compound & space group & experiment & functional & remark & result \\
\hline
Mg2PtSn & Cmc21 & - & r2SCAN & - & shortest Mg–Pt distance 2.71 angstrom; shortest Pt–Sn distance 2.71 angstrom \\
RhPb & P6/mmm & - & r2SCAN & - & Rh 4d partial density of states at the Fermi level per eV per Rh atom 0.30; Pb 6s partial density of states at the Fermi level per eV per Pb atom 0.031; Pb 6p partial density of states at the Fermi level per eV per Pb atom 0.28 \\
Li3LaPu2S6 & C2/m & - & r2SCAN shifted to the HSE06 gap & - & index of refraction at 589 nm for light polarized perpendicular to the ab-plane 2.28; refractive index along the a axis at 589 nm 2.52; refractive index along the b axis at 589 nm 2.56 \\
MnNiP & P-62m & - & r2SCAN & - & Mn 3d partial density of states at the Fermi level per eV per Mn atom 0.37; Ni 3d partial density of states at the Fermi level per eV per Ni atom 0.22; P 3p partial density of states at the Fermi level per eV per P atom 0.13 \\
V5WRu6 & P2/m & - & r2SCAN & - & average Bader charge of V 1.10 e; average Bader charge of W 0.44 e; average Bader charge of Ru -0.99 e \\
SrCaLa2Te4 & P2/m & - & r2SCAN+rVV10 & - & free-carrier plasma frequency 3.44 eV; Fermi velocity vF (rms) 5.65 ×10⁵ m/s; ρ0 × λ 24.5 ×10⁻¹⁶ Ω m²; smallest intraband plasma frequency 2.97 eV; ħω_p (max) 3.70 eV; resistivity × MFP along the best axis 21.5 ×10⁻¹⁶ Ω m² \\
Ba2Sr2Au3 & I213 & - & r2SCAN & - & unscreened free-carrier plasma energy ħω_p 2.14 eV; lowest bulk plasmon energy 3.23 eV; above-plasmon transparency window width 0.00 eV; plasmonic figure of merit −ε′/ε″ at 633 nm 1.3; percentage of solar radiation absorbed by an opaque slab 36 %; light transmittance τv of a 10 nm layer 53 % \\
Sc2Ir5P2 & P4/mmm & - & r2SCAN & - & shortest P–P bond length 2.21 angstrom; shortest Ir–P distance 2.29 angstrom; shortest Ir–Ir bond length 2.83 angstrom; shortest Sc–Ir distance 2.83 angstrom \\
Zr2Zn3Al3 & Pmmm & - & r2SCAN & - & g(EF) 0.28 per eV per atom \\
Ta3Fe & P4/mmm & - & r2SCAN & - & maximum sphere-projected spin moment 1.72 μB \\
La6IrPt2N & P21/c & - & r2SCAN & - & computed band gap with SOC 0.00 eV \\
Sr4Mg3Ir2 & C2/m & - & r2SCAN & - & volume per atom 30.1 Å³/atom \\
La3LuZr4O14 & R-3m & - & r2SCAN + spin-orbit coupling & - & magnitude of the valence-band spin splitting 0.00 meV; k-linear spin-splitting coefficient of the valence band 0.00 eV Å; SOC-induced conduction-band spin splitting 0.00 meV; conduction-band spin-splitting constant α 0.00 eV Å \\
KCe2CuSe4 & Cmcm & - & r2SCAN+rVV10 & - & VBM-referenced center of mass of the occupied Cu 3d partial DOS -2.35 eV; per-atom electron population of the occupied Se(4p) states 4.7; VBM-referenced center of mass of the occupied Se 4p partial DOS -3.08 eV \\
Cs2UI6 & Fm-3m & - & r2SCAN+U & - & average Bader charge of Cs 0.87 e; average Bader charge of U 2.03 e; average Bader charge of I -0.63 e \\
AuScSnS3 & Pnma & - & r2SCAN + spin-orbit coupling & - & r2SCAN band gap with spin-orbit coupling 0.31 eV \\
C8H10N16O5 & C2/c & - & r2SCAN+rVV10 & - & per-atom electron population of the occupied C(2p) states 2.3; VBM-referenced center of mass of the occupied C 2p partial DOS -6.21 eV; per-atom electron population of the occupied H(1s) states 0.4; VBM-referenced center of mass of the occupied H 1s partial DOS -7.54 eV; per-atom electron population of the occupied O(2p) states 4.5; VBM-referenced center of mass of the occupied O 2p partial DOS -3.50 eV \\
HgSnF6 & R-3 & - & r2SCAN & - & ΔEf -2.30 eV per atom \\
Pt2AuSi4 & R-3m & - & r2SCAN & - & ΔEf -0.35 eV per atom \\
SrPtCuAs2 & P4/nmm & - & r2SCAN & - & spectral extent of optical hyperbolicity 0.00 eV; mean ε2 over 800–2500 nm (interband only, no Drude term) 28 \\
FeTi2O5 & Cmcm & volume 11.62 Å³/atom (diffraction) & r2SCAN+U & - & volume per atom 11.6 Å³/atom \\
Zn(AsF6)F & Imma & - & r2SCAN & - & As NQCC (absolute value) 68.4 MHz; max. NQR freq. (As) 34.2 MHz \\
ZnBeSe2 & R3m & - & r2SCAN & - & Be NQCC (absolute value) 0.084 MHz; max. NQR freq. (Be) 0.042 MHz \\
Y3Te4 & C2/m & - & r2SCAN+rVV10 & metallic, and in good metals electrons carry most of the heat & ratio of bulk modulus to shear modulus 1.48; P-wave velocity VP 3.74 km s⁻¹; shear-wave speed cs 2.23 km s⁻¹; mean acoustic wave velocity 2.46 km s⁻¹; characteristic Debye temperature Θ 230 K; amorphous limit of the lattice thermal conductivity 0.45 W/mK \\
V12Rh3Si & Pmmm & - & r2SCAN & - & shortest V–V bond length 2.30 angstrom; shortest V–Si distance 2.60 angstrom; shortest V–Rh distance 2.62 angstrom \\
C15H17ClN2O & P-1 & - & r2SCAN+rVV10 & - & pressure coefficient of the band gap dE_g/dP -61.2 meV/GPa; computed bandgap volume deformation potential αV 0.85 eV; computed volume deformation potential of the minimum direct band gap 0.70 eV; inverse volume compressibility 13.9 GPa \\
Li2Ac3Tl4 & C2/m & - & r2SCAN & - & per-atom electron population of the occupied Ac(6d) states 2.1; occupied Ac 6d band center relative to the Fermi level -2.06 eV; per-atom electron population of the occupied Ac(5f) states 0.3; occupied Ac 5f band center relative to the Fermi level -2.51 eV; per-atom electron population of the occupied Tl(6s) states 1.3; occupied Tl 6s band center relative to the Fermi level -6.65 eV \\
YMn6Ga2Sn4 & P6/mmm & - & r2SCAN & - & spectral extent of optical hyperbolicity 0.00 eV; mean ε2 over 800–2500 nm (interband only, no Drude term) 46 \\
Ta3Ir & Pm-3n & - & r2SCAN & - & B0 260 GPa \\
CaMgSn6 & P4/mmm & - & r2SCAN & - & reflectance at a wavelength of 450 nm 79 %; reflectance at a wavelength of 550 nm 84 %; reflectance at a wavelength of 633 nm 86 %; reflectance at a wavelength of 650 nm 86 % \\
Tl3VCl7 & Cm & - & r2SCAN+U+rVV10 & - & energy above the ground-state hull 83 meV atom⁻¹; density ρ 4.95 g cm⁻³; ΔHf (incl. SOC) -1.136 eV per atom \\
VInSn4 & P4/mcc & - & r2SCAN & - & D(EF) with spin-orbit interaction 0.43 per eV per atom \\